With LDA, we obtain for hcp yttrium (P6_3/mmc) (+0.75% uniaxial strain along [11-20]) a lowest optical phonon at the zone centre (negative if imaginary) of 86.74 cm⁻¹. With GGA-PBEsol, we obtain for InGa2Al3P6 (Cm) (+0.8% uniaxial strain along [001]) a calculated smallest direct gap of 1.611 eV. With LDA, we obtain for Fe3Co2Ni (P2/m) (-1% biaxial strain in the (100) plane) a density of states within about 0.4 eV of the Fermi level of 0.981 states/eV per atom, a spin polarisation near the Fermi level of -63.81 % and a largest spin moment on one atom of 2.688 μB. With MACE-MPA-0 (machine-learned potential), we obtain for Re3P (I-42m) an elastic constant C44 of 99.70 GPa, a Poisson's ratio (Hill average) of 0.377, a longitudinal speed of sound in a polycrystal of 5.373 km/s, a transverse speed of sound in a polycrystal of 2.386 km/s and an elastic Debye temperature of 332.7 K. Calculations on InPbAsI2 (P-6m2) with optB88-vdW yield a volume of 43.3 Å³/atom. With WC, we obtain for molybdenum phosphide (MoP) (P6_3/mmc) (started as NiAs type) a density of states within about 0.2 eV of the Fermi level of 0.433 states/eV per atom, a mean Fermi velocity of 5.856 10⁵ m/s and an energy relative to the WC type structure of 48.52 meV/atom. Calculations on YS2VO8 (Aem2) with PBE+U yield a largest spin moment on one atom of 0.000 μB. Experiment gives unstrained SiO2 (P3221) a volume of 12.56 Å³/atom (diffraction). With non-SCC DFTB (tight binding), we obtain for α-quartz silicon dioxide (-1.6% biaxial strain in the (0001) plane) a volume of 11.9 Å³/atom. Calculations on Sn2CO6 (C222) (at 3 GPa) with GGA-PBE yield a longest distance from C to its first shell of neighbours of 1.389 Å and a change in volume of -5.192 %. With rev-vdW-DF2, we obtain for In2B4N3P3 (P3m1) a formation energy of 0.41 eV/atom. With LDA, we obtain for Na6ZnCd2 (C2/m) a density of states within about 0.2 eV of the Fermi level of 0.463 states/eV per atom. With GGA-PBE, we obtain for wurtzite CdSe (P63mc) (+2.4% biaxial strain in the (0001) plane, other dimensions held) a mean distance to the nearest neighbour of 2.722 Å, a shortest distance from Cd to its first shell of neighbours of 2.722 Å and a longest distance from Cd to its first shell of neighbours of 2.732 Å. Calculations on InAlTe3 (P6_3/mmc) (at 6 GPa) with PBE+D3(BJ) (remark: doubtful) yield a density of states within about 0.2 eV of the Fermi level of 0.138 states/eV per atom. Calculations on YLuTa2O8 (C2) (+3% uniaxial strain along [010]) with r²SCAN yield a hole mass (harmonic mean over directions) of 1.861 m_e, an energy relative to the unstrained cell of 6.390 meV/atom and a uniaxial stress, positive in tension of 5.820 GPa. With LAK, we obtain for NbMnGe (P-62m) a density of states within about 0.2 eV of the Fermi level of 0.489 states/eV per atom, a spin polarisation near the Fermi level of 14.46 % and a largest spin moment on one atom of 3.339 μB. Calculations on ordered Zr0.5Ti0.5O2 (P-4m2) with GGA-PBE (remark: doubtful) yield a mean electron effective mass of 1.06 m_e. With PET-MAD-S 1.6 (machine-learned potential), we obtain for ordered In0.5Ga0.5As (Cm) (-1% biaxial strain in the (001) plane) a volume of 25.2 Å³/atom. With GGA-PBE, we obtain for strontium zinc oxide (SrZnO2) (Pnma) a bulk modulus of 90 GPa. With GGA-PBE, we obtain for In2AlAs2Sb (P3m1) a lowest optical phonon at the zone centre (negative if imaginary) of 27.78 cm⁻¹. With CHGNet 0.3.0 (machine-learned potential), we obtain for ordered Mg0.25Zn0.75O (Amm2) (+0.75% uniaxial strain along [001]) a volume of 12.9 Å³/atom. With GGA-PBEsol, we obtain for Cs3AgO (P6_3/mmc) (-2% biaxial strain in the (10-10) plane) a static dielectric constant of 11.1. Calculations on TiNF (F-43m) (on the lattice of HfNF) with GGA-PBEsol (remark: without LO-TO splitting) yield a highest zone-center phonon frequency of 413 cm-1. Calculations on Ge2Si (P3m1) with LDA yield a hole mass (harmonic mean over directions) of 0.079 m_e. Calculations on D022 titanium trialuminide (-2.4% uniaxial strain along [110], other dimensions held) with PET-OMat-S (machine-learned potential) yield an energy relative to the unstrained cell of 7.477 meV/atom and a uniaxial stress, positive in tension of -6.636 GPa.